Simulation summary

1. Sc-Au-Ag compound Sc2AuAg3 (#99), zirconium substitutional on scandium (next to 9 Ag and 1 Au), 1 in every 8 substituted: r2SCAN cell length a 3.544 angstrom, unit-cell edge length c 8.852 angstrom, average nearest-neighbor distance at the 10-coordinate dopant site 2.921 angstrom, atomic volume change ΔΩ/Ω0 0.248 %
2. V3CrAl2C2 (P3m1): PBEsol cell length a 2.866 angstrom, unit-cell edge length c 12.88 angstrom, volumetric mass density 5.124 g/cm^3, nearest-neighbor distance averaged over all atoms 2.153 angstrom, smallest interatomic separation 1.946 angstrom
3. hafnium molybdenum nitride (Hf2MoN3) (#187): r2SCAN cell length a 3.044 angstrom, unit-cell edge length c 16.53 angstrom
4. Cu2PS4 (#121), arsenic substitutional on phosphorus, 1 in every 8 substituted: r2SCAN cell length a 5.428 angstrom, unit-cell edge length c 9.225 angstrom, average nearest-neighbor distance at the 4-coordinate dopant site 2.197 angstrom, atomic volume change ΔΩ/Ω0 0.031 %
5. Hf3Zr2S8Te2 (#164), chlorine substitutional on sulfur (site 1 of 4), 1 in every 32 substituted: r2SCAN+D3(BJ) cell length a 3.693 angstrom, unit-cell edge length c 30.49 angstrom, average nearest-neighbor distance at the 3-coordinate dopant site 2.666 angstrom, atomic volume change ΔΩ/Ω0 -0.232 %
6. barium indium arsenide (Ba3In2As4) (#12): HSE06 cell length a 15.09 angstrom, unit-cell parameter b 4.473 angstrom, unit-cell edge length c 10.32 angstrom, volumetric mass density 5.433 g/cm^3, nearest-neighbor distance averaged over all atoms 2.841 angstrom, ∠(a, c) of the conventional cell 124.3 deg
7. K2OsO2Cl4 (#139), tellurium substitutional on chlorine, 1 in every 16 substituted: HSE06 cell length a 7.178 angstrom, unit-cell edge length c 9.189 angstrom, ⟨dNN⟩ at the dopant site 2.556 angstrom, atomic volume change ΔΩ/Ω0 5.146 %
8. Pb2ZrTiO6 (PZT 50/50) (#8), antimony substitutional on zirconium, 1 in every 4 substituted: r2SCAN cell length a 5.957 angstrom, unit-cell parameter b 5.795 angstrom, unit-cell edge length c 7.986 angstrom, average nearest-neighbor distance at the 6-coordinate dopant site 2.087 angstrom, atomic volume change ΔΩ/Ω0 -0.209 %
9. Ba2La2CoTe2O12 (#148): r2SCAN cell length a 5.711 angstrom, unit-cell edge length c 27.73 angstrom; vs experiment: a = 5.693 Å (295 K, powder X-ray diffraction)
10. barium bismuth indium selenide (Ba2BiInSe5) (#36), titanium substitutional on bismuth, dopant: Ti, 25%: HSE06 cell length a 4.302 angstrom, unit-cell parameter b 19.12 angstrom, unit-cell edge length c 13.30 angstrom, average nearest-neighbor distance at the 6-coordinate dopant site 2.733 angstrom, atomic volume change ΔΩ/Ω0 -1.736 %
11. Ag2ZnI4 (Pmn21), Bi substituting for Zn, 1 in 4: r2SCAN cell length a 9.186 angstrom, unit-cell parameter b 7.729 angstrom, unit-cell edge length c 7.355 angstrom, average nearest-neighbor distance at the 4-coordinate dopant site 3.160 angstrom, atomic volume change ΔΩ/Ω0 1.869 %
12. Ti5Hf2C2N5 (#2): r2SCAN cell length a 3.096 angstrom, unit-cell parameter b 6.887 angstrom, unit-cell edge length c 7.530 angstrom
13. indium gallium aluminum arsenide (InGa3Al3As7) (#8): r2SCAN cell length a 7.022 angstrom, unit-cell parameter b 4.054 angstrom, unit-cell edge length c 23.33 angstrom
14. ZrCo3B2 (R-3m), V substituting for Zr (site 1 of 2), 1 in 6: r2SCAN cell length a 8.330 angstrom, unit-cell edge length c 8.889 angstrom, average nearest-neighbor distance at the 20-coordinate dopant site 2.868 angstrom, atomic volume change ΔΩ/Ω0 -1.506 %
15. antiperovskite Ni3InN, aluminum substitutional on indium, 1 in every 8 substituted: r2SCAN cell length a 3.825 angstrom, average nearest-neighbor distance at the 12-coordinate dopant site 2.636 angstrom, atomic volume change ΔΩ/Ω0 -0.956 %
16. VP4, (001) film, about 8 Å thick: PBEsol cell length a 5.222 angstrom, unit-cell parameter b 10.92 angstrom, nearest-neighbor distance averaged over all atoms 2.213 angstrom, thickness d from the bottommost to the topmost atom 6.409 angstrom